Formula & Symmetry & System & Method & Remark & Result & expt. \\
\hline
Au$_4$In$_7$Bi intermetallic & #215 & Zn atom occupying an In lattice site (ZnIn) (site 1 of 3), 1/14 substitution & r2SCAN meta-GGA & - & length of lattice vector a 6.612 Å; mean distance between the dopant and its 4 nearest neighbours 2.836 Å; ΔV$_{atom}$/V$_{atom}$ -1.624 % & - \\
lanthanum aluminum germanide (La$_2$AlGe$_2$) & #127 & - & r2SCAN meta-GGA & - & length of lattice vector a 7.291 Å; lattice parameter c 4.638 Å & - \\
zirconium niobium phosphide (ZrNb$_2$P) & #63 & - & r2SCAN meta-GGA & - & length of lattice vector a 3.538 Å; b-axis lattice constant 9.979 Å; lattice parameter c 8.022 Å & - \\
nickel indium selenide (Ni$_3$In$_2$Se$_2$) & #166 & - & r2SCAN meta-GGA & - & length of lattice vector a 5.418 Å; lattice parameter c 14.16 Å & a = 5.414, c = 14.202 Å (293 K, X-ray diffraction) \\
Pt$_4$VSSe$_9$ & #156 & As atom occupying a Se lattice site ($\mathrm{As_{Se}}$) (site 8 of 9), 1/27 substitution & r2SCAN+D3(BJ) & - & length of lattice vector a 3.694 Å; lattice parameter c 26.06 Å; mean distance between the dopant and its 3 nearest neighbours 2.461 Å; ΔV$_{atom}$/V$_{atom}$ -0.725 % & - \\
4Hc-tantalum diselenide & - & W atom occupying a Ta lattice site (WTa) (site 1 of 2), 1/12 substitution & r2SCAN+D3(BJ) & - & length of lattice vector a 3.436 Å; lattice parameter c 25.64 Å; mean distance between the dopant and its 6 nearest neighbours 2.552 Å; ΔV$_{atom}$/V$_{atom}$ -0.649 % & - \\
rock salt magnesium selenide & #225 & Cr atom occupying a Mg lattice site (CrMg), 1/16 substitution & r2SCAN meta-GGA & - & length of lattice vector a 5.459 Å; mean distance between the dopant and its 6 nearest neighbours 2.706 Å; ΔV$_{atom}$/V$_{atom}$ -0.266 % & - \\
CrB-type tantalum monoboride & - & Nb atom occupying a Ta lattice site (NbTa), 12.5% Nb doping & r2SCAN meta-GGA & - & length of lattice vector a 3.283 Å; b-axis lattice constant 8.693 Å; lattice parameter c 3.154 Å; mean distance between the dopant and its 7 nearest neighbours 2.431 Å; ΔV$_{atom}$/V$_{atom}$ 0.216 % & - \\
Ba4LaSn3O12 & Im-3m & - & r2SCAN meta-GGA & - & length of lattice vector a 8.537 Å & - \\
Au$_2$Ag$_3$Zn$_6$ intermetallic & - & slab model of the (001) surface, ~10 Å thick, indexed on the ordered crystal's axes & DFT (PBEsol) & - & length of lattice vector a 2.802 Å; b-axis lattice constant 12.68 Å; mean nearest-neighbour distance 2.594 Å; vertical height h between the lowest and highest atoms 7.891 Å & - \\
niobium oxytribromide & #113 & - & r2SCAN+D3(BJ) & - & length of lattice vector a 11.64 Å; lattice parameter c 3.893 Å & a = 11.636, c = 3.953 Å (X-ray diffraction) \\
In$_4$ClI$_3$ & #65 & - & HSE06 hybrid DFT & - & length of lattice vector a 9.733 Å; b-axis lattice constant 13.80 Å; lattice parameter c 4.893 Å & - \\
magnesium tin zinc oxide (MgSn$_4$ZnO$_6$) & - & 2D sheet & HSE06 hybrid DFT & - & length of lattice vector a 5.443 Å; b-axis lattice constant 16.18 Å; vertical height h between the lowest and highest atoms 2.423 Å & - \\
rubidium cadmium zirconium fluoride (RbCdZrF$_7$) & #63 & Ba atom occupying a Rb lattice site (BaRb), 1/4 substitution & r2SCAN meta-GGA & - & length of lattice vector a 6.845 Å; b-axis lattice constant 10.91 Å; lattice parameter c 8.474 Å; mean distance between the dopant and its 10 nearest neighbours 2.791 Å; ΔV$_{atom}$/V$_{atom}$ -1.929 % & - \\
pyrite-type palladium pernitride & #205 & As atom occupying a Pd lattice site (AsPd), 12.5% As doping & r2SCAN meta-GGA & doubtful & length of lattice vector a 4.949 Å; mean distance between the dopant and its 6 nearest neighbours 2.180 Å; ΔV$_{atom}$/V$_{atom}$ -6.153 % & - \\
Y$_8$Hf$_8$Zn$_{15}$Cd intermetallic & #107 & - & r2SCAN meta-GGA & - & length of lattice vector a 9.635 Å; lattice parameter c 13.86 Å & - \\